ZnLiP (space group P63mc)
functional: r2SCAN
theoretical electronic band gap: 1.66 eV
experimental value: ZnLiP (F-43m): band gap = 2.04 eV (direct)

BiCaO2Cl (space group P21/m)
functional: HSE06
theoretical electronic band gap: 4.64 eV

Pb3WO6 (space group R3)
functional: HSE06
theoretical electronic band gap: 3.15 eV

CaNa2TeBr2 (space group I4/mmm)
functional: HSE06
theoretical electronic band gap: 3.19 eV

TlPSe2S (space group P42/mnm)
functional: r2SCAN+rVV10
theoretical electronic band gap: 1.29 eV

LiGe2N3 (space group Cmc21)
functional: r2SCAN
theoretical electronic band gap: 2.00 eV

Ca4AsCl5 (space group Cmmm)
functional: HSE06
theoretical electronic band gap: 2.80 eV

BiNaTe2 (space group R-3m)
functional: HSE06
theoretical electronic band gap: 1.63 eV

AcZnAsO (space group P4/nmm)
functional: HSE06
theoretical electronic band gap: 1.10 eV

ZrBr4 (space group I4/mmm)
functional: r2SCAN+rVV10
theoretical electronic band gap: 1.32 eV

NbReSi (space group Pnma)
functional: r2SCAN
theoretical electronic band gap: 0.00 eV
experimental value: NbReSi (FeTiSi type (oI36), Ima2): band gap = 0 eV (a metal, no gap)

NbScCa2O6 (space group R3)
functional: DD-r2SCANH with spin-orbit coupling
theoretical electronic band gap: 6.05 eV

Ni3Ti2Ge (space group P63/mmc)
functional: r2SCAN
theoretical electronic band gap: 0.00 eV

ZnMnCaP2 (space group P3m1)
functional: HSE06
theoretical electronic band gap: 1.28 eV

NaBO2 (space group R-3c)
functional: HSE06
theoretical electronic band gap: 6.04 eV

ordered Cs0.5K0.5I (space group Fm-3m)
functional: r2SCAN+rVV10
theoretical electronic band gap: 4.24 eV

Sn2InCl5 (space group C2/m)
functional: HSE06
theoretical electronic band gap: 2.58 eV

CeLiNH2 (space group Cmcm)
functional: HSE06
theoretical electronic band gap: 2.35 eV

InTlF6 (space group R-3)
functional: G0W0 with spin-orbit coupling
theoretical electronic band gap: 6.15 eV

PbICl (space group Pnma)
functional: DD-RSH-CAM with spin-orbit coupling
theoretical electronic band gap: 3.19 eV

GaAc2LuO6 (space group Fm-3m)
functional: r2SCAN
theoretical electronic band gap: 3.56 eV

r-BN
functional: DD-r2SCANH
theoretical electronic band gap: 6.77 eV
experimental value: optical gap = 5.95 eV (3-layer polytype, 8 K, micro-photoluminescence)

Ti2LuNaO6 (space group Pmn21)
functional: GW (G0W0 from r2SCAN)
theoretical electronic band gap: 4.39 eV

ThCaSe2 (space group R3m)
functional: r2SCAN
theoretical electronic band gap: 0.00 eV